Simulation summary

Formula & Symmetry & System & Method & Remark & Result & experiment \\
\hline
Cs2F6RbSc & Fm-3m, no. 225 & - & SOGGA & - & ΔHf -3.28 eV/atom & - \\
Co3Pd5 & Pmm2, no. 25 & - & EAM (force field) & - & compression modulus 180 GPa & - \\
Co4Ni3Ru & C2/m, no. 12 & - & DFT (r2SCAN) & - & ΔHf 0.07 eV/atom & - \\
ZrCoNi2Al4 & P4/mmm & - & hybrid DFT (HSE06) & - & calculated energy band gap 0.00 eV & - \\
BaZnCd6 & P4/mmm & -1% biaxial strain in the (110) plane & r2SCAN+SOC & - & electronic DOS in a window of about ±0.2 eV centered on the Fermi energy 0.458 states/eV per atom & - \\
beta-CoGa & - & pressurized to 15 GPa & hybrid DFT (HSE06) & - & electronic DOS in a window of about ±0.2 eV centered on the Fermi energy 0.250 states/eV per atom; average vF 4.067 10⁵ m/s & - \\
Ag3CuSe2 & R32, no. 155 & biaxially strained by -1.5% in the (11-20) plane & BEEF-vdW & - & calculated energy band gap 0.00 eV & - \\
GeLa2MgO6 & R-3, no. 148 & - & DFT (PBEsol) & doubtful & directional harmonic mean hole mass ⟨1/mh*⟩⁻¹ 1.645 m_e & - \\
Sr2Ag2ZrSe4S & Cm & - & GW (G0W0@r2SCAN) & - & calculated Eg^dir 1.372 eV & - \\
Se2Ta & R3m, no. 160 & pressurized to 6 GPa & r2SCAN+D3(BJ) & - & volume 20.0 Å^3/atom & Se2Ta (P63/mmc) at ambient pressure: volume 21.75 Å³/atom (diffraction) \\
Sr4Sn3Si & Pmm2 & +3% uniaxial strain along [001] & DFT (r2SCAN) & - & length of lattice vector a 4.405 angstrom; length of lattice vector b 5.006 angstrom; c-axis lattice parameter 12.26 angstrom; density ρ 4.515 g/cm^3; mean nearest-neighbor separation 3.140 angstrom; minimum distance from Si to its nearest neighbors 2.783 angstrom & - \\
In2RhV5 & P-4m2, no. 115 & - & DFT (r2SCAN) & - & electronic DOS in a window of about ±0.2 eV centered on the Fermi energy 0.624 states/eV per atom & - \\
Ca2LuP3Pd7 & I-4m2, no. 119 & - & MACE-MPA-0 (machine-learned potential) & - & ΔHf -0.94 eV/atom & - \\
Al3Rh & P63/mmc, no. 194 & - & HLE17 & - & R at 589 nm 47.49 %; real refractive index (589 nm) 3.688; extinction coefficient κ (λ = 589 nm) 2.473; real refractive index (193 nm) 1.351; extinction coefficient κ (λ = 193 nm) 2.728 & - \\
F6Rb2U & P-62m, no. 189 & - & DFT (r2SCAN) & doubtful & lowest optical phonon frequency at Γ (imaginary shown as negative) 55.83 cm⁻¹ & - \\
HfWTi2Si4 & Pmm2 & - & hybrid DFT (HSE06) & - & lowest optical phonon frequency at Γ (imaginary shown as negative) 61.60 cm⁻¹ & - \\